Simulation summary

rock-salt NTi(110) surface, 10.4 Å film / PBE (remark: doubtful: it includes the strain energy of another functional's geometry) / surface energy γ: 2.7 J/m²
CsO2Rb(100) surface in Imm2, 8.4 Å film / r2SCAN / mean NN distance: 2.139 angstrom / film thickness (nucleus to nucleus): 6.682 angstrom / shortest interatomic distance: 1.502 angstrom
Ge4STe3, nanosheet / SCAN (remark: doubtful: it includes the strain energy of another functional's geometry) / mixing energy relative to isostructural GeS and GeTe sheets: 22.11 meV/atom
layered hexagonal AlN(10-10) surface in P63/mmc, 11.5 Å film / GLLB-SC / calculated direct band gap: 3.725 eV; vs lab value: AlN (F-43m): smallest direct gap = 5.93 eV (film, spectroscopic ellipsometry)